Computed values

Compound & Space group & Theory & Volume [Å³ per atom] & expt. \\
\hline
BaAg$_{2}$SnS$_{4}$ & I222 & DFT (r2SCAN) & 25.4 & volume 24.78 Å³/atom (diffraction) \\
Na2CoTeO6 & R3 & r2SCAN+U & 11.8 & - \\
Sc$_{4}$HfN$_{5}$ & Immm & DFT (r2SCAN) & 11.4 & - \\
Rh$_{5}$Cu$_{3}$Ga$_{11}$ & R3m & DFT (r2SCAN) & 14.9 & - \\
LiZn$_{3}$InS$_{5}$ & I-4 & r2SCAN+rVV10 & 20.5 & - \\
V$_{3}$WTe$_{2}$ & C2/m & DFT (PBEsol) & 17.3 & - \\
KLiAgSbSeS$_{3}$ & P1 & r2SCAN+rVV10 & 24.8 & - \\
Cu2WTe4 & I-42m & r2SCAN+rVV10 & 27.8 & - \\
Ba$_{3}$AgCdS$_{3}$F$_{3}$ & C222 & HSEsol & 21.8 & - \\
BaSc4Ti22Tc24 & P4/mmm & DFT (PBEsol) & 16.2 & - \\
Ni$_{6}$RuPt$_{5}$ & P4/mmm & DFT (r2SCAN) & 12.9 & - \\
Zr$_{2}$IrPtAuHg & Amm2 & DFT (r2SCAN) & 18.3 & - \\